Simulation summary

Crystal; Symmetry; Functional; Remark; Result; lab value
Li2O6SnTe; No. 146; r2SCAN; -; "electron mass in the lightest direction 0.40 mₑ; electron mass in the heaviest direction 0.55 mₑ; density-of-states mass of the electrons 0.48 mₑ; electrons' distance to the next band at their edge 4.80 eV; electrons' least distance to the next band, among the states near their edge 4.65 eV; hole mass in the lightest direction 3.48 mₑ"; -
As2Ru3SeZr3; No. 189; r2SCAN; -; "density 9.03 g/cm³; energy above competing phases 111 meV/atom; cohesive energy 5.78 eV/atom; states at Fermi level 0.40 per eV per atom"; -
Li2UO4 (lithium uranate); No. 12; r2SCAN; -; "density 5.96 g/cm³; energy above competing phases 21 meV/atom; cohesive energy 5.75 eV/atom"; -
Mg2PbTl; No. 225; isotropic Eliashberg theory in PBEsol; -; superconducting temperature by isotropic Eliashberg theory 2.6 K; -
CaSn2; No. 164; r2SCAN; -; formation energy -0.49 eV per atom; -
AuK2Sb; No. 63; r2SCAN+rVV10; -; volume 32.9 Å³ per atom; -
CaAu2; I4/mmm; PBEsol; -; volume 20.5 Å³ per atom; CaAu2 (Imma): volume 21.88 Å³/atom (diffraction)
BeCuP; No. 186; HSE06; -; calculated band gap 0.00 eV; -
Lu4B6O15; R3; r2SCAN; without LO-TO splitting; highest zone-center phonon 1342 cm⁻¹; -
BClHf; No. 164; phonons alone in r2SCAN, at 300 K; -; mean free path of electrons at 300 K in r2SCAN 10.8 nm; -
LiMgInTeO6; R3; HSE06; -; "calculated least direct gap 4.10 eV; density 5.58 g/cm³; energy above competing phases 26 meV/atom"; -
HfS2Zr; No. 194; r2SCAN; -; formation energy -1.45 eV per atom; -